Computed values

With DFT (r2SCAN), we obtain for CuV2C [R-3m, rhombohedral] a D_calc of 6.503 g/cm3, a mean nearest-neighbor separation of 2.158 Å, a length of lattice vector a of 2.865 Å, a c of 19.12 Å and an average distance from the Cu site to its 12 nearest neighbors of 2.760 Å.

With DFT (PBEsol), we obtain for SnPt4Si3S4 [P1, triclinic] a bulk modulus of 154 GPa.

With DFT (PBEsol), we obtain for CdRbSbF6 [P312, trigonal] an elastic stiffness constant C33 of 19.64 GPa, an elastic stiffness constant C44 of 9.88 GPa, a νH of 0.393, a vL (polycrystal) of 2.799 km s⁻¹, a polycrystalline transverse sound velocity of 1.175 km s⁻¹ and a Debye temperature (elastic) of 145.1 K.

Calculations on Cs2HfBr5I [I4mm] (+2% uniaxial strain along [110], other dimensions held) with r2SCANh yield a calculated VBM–CBM gap of 3.77 eV.

Calculations on Bi2O2Te [I4/mmm, tetragonal] (uniaxially strained by +3% along [001]) with r2SCAN+D3(BJ) yield an atomic volume of 20.4 Å3/atom.

Calculations on GaAu [P6_3/mmc, hexagonal] (lattice fixed to that of AuSn) with DFT (PBEsol) yield a bulk resistivity × MFP, basal plane of 9.965 10⁻¹⁶ Ω m² and a ρλ product along [001] of 11.27 10⁻¹⁶ Ω m².

With DFT (LDA), we obtain for SnAl2Te [I-42d, tetragonal] (remark: without LO-TO splitting) a highest-frequency Γ mode without LO–TO splitting of 343 cm^-1.

With DD-PBE0, we obtain for AlBN2 [Pmn2_1, orthorhombic] a calculated VBM–CBM gap of 6.05 eV.

With MS0, we obtain for SrRbCO3F [P-6m2, hexagonal] (ε_biax = +2% in the (10-10) plane) an atomic volume of 17.4 Å3/atom. As measured, unstrained SrRbCO3F (P-6m2) has a volume of 16.65 Å³/atom (293 K, diffraction).

Calculations on Al3Ga2As4N [R3m, rhombohedral] with DFT (r2SCAN) yield a D_calc of 4.402 g/cm3, a mean nearest-neighbor separation of 2.281 Å, a length of lattice vector a of 3.849 Å, a c of 47.11 Å and an average distance from the N site to its 4 nearest neighbors of 2.173 Å.

With hybrid DFT (HSE06), we obtain for Au4Ag2Mg3Ca3 [Cm, monoclinic] a calculated VBM–CBM gap of 0.00 eV.

Calculations on Ga2B2N3As [Cm] with DFT (r2SCAN) yield an atomic volume of 10.6 Å3/atom.

Calculations on KMgAsCl6 [P312] (on the lattice of KMgSbCl6) with hybrid DFT (HSE06) yield a calculated smallest valence-to-conduction band gap at the same k-point of 4.481 eV.

Calculations on Al4Cu3Rh [P4/mmm, tetragonal] with DFT (r2SCAN) yield a calculated VBM–CBM gap of 0.00 eV.

With DFT (PBEsol), we obtain for RhFeSi2 [P4/mmm, tetragonal] (lattice fixed to that of FeCoSi2) (remark: without LO-TO splitting) a highest-frequency Γ mode without LO–TO splitting of 440 cm^-1.

Calculations on In3GaP3As [Amm2] (+3% biaxial strain in the (001) plane, other dimensions held) with hybrid DFT (HSE06) yield a calculated VBM–CBM gap of 0.79 eV.